Q: What does GGA-PBEsol give for CaCo2SbSi [I4mm] ((001)-plane biaxial strain: +2.4%)?
A: The volume is 17 Å³ per atom.

Q: What does r2SCAN+SOC give for AlIr3Si2 [P4/mmm]?
A: The volume is 13 Å³ per atom.

Q: What does HISS give for F4La2SrTe2 [I4/mmm]?
A: The volume is 21 Å³ per atom.

Task: estimate the r2SCAN-L result for Rh [Im-3m].
Answer: volume 15 Å³ per atom
When Rh (Fm-3m) is measured, the volume is 13.75 Å³/atom (diffraction).